DFT results

ordered ZnSiAs1.5Sb0.5 in C2, point defect Se_Sb, 1 out of 4 / HSE06 / computed width of the largest electronic gap close to EF 1.065 eV / computed HOMO-LUMO energy gap ΔEHL 0.000 eV
PdZn5 in Amm2, (010) facet, d_slab = 8.4 Å / PBEsol / DOS within ~0.2 eV of EF 0.321 states/eV per atom
Cs2WSBr5 in I4mm, point defect P_S, 1 out of 4 / r2SCAN+SOC (remark: doubtful: the average over energy may be far from the value at the Fermi level itself, and can even change the other way) / DOS within ~0.4 eV of EF 0.307 states/eV per atom
ordered Sn0.6Ge0.4S0.4Se1.6 in P-3m1, point defect Bi_S, 1 out of 6 / vdW-DF-cx (remark: doubtful: it includes the strain energy of another functional's geometry) / ΔE_sub 1.91 eV
MgLa2Cu4Si3 in P-4m2, point defect Hg_Mg, 1 out of 4 / HSE06 / ΔE_sub 0.28 eV
wurtz-stannite AgCd2GaSe4, point defect v_Ag^0, 32 atoms/cell / HSE06 / computed width of the largest electronic gap close to EF 1.655 eV / computed HOMO-LUMO energy gap ΔEHL 0.000 eV; vs observed: undoped AgCd2GaSe4 (Pmn21): band gap 1.7 eV (293 K, optical absorption edge)
Nb6Mn5Ru in Immm / MS-B86bl / DOS within ~0.4 eV of EF 0.444 states/eV per atom
Ta3V2S8 in C2/m / r2SCAN / DOS within ~0.4 eV of EF 0.430 states/eV per atom / spin polarization around the Fermi energy -1.54 % / maximum atom-resolved spin moment 1.999 μ_B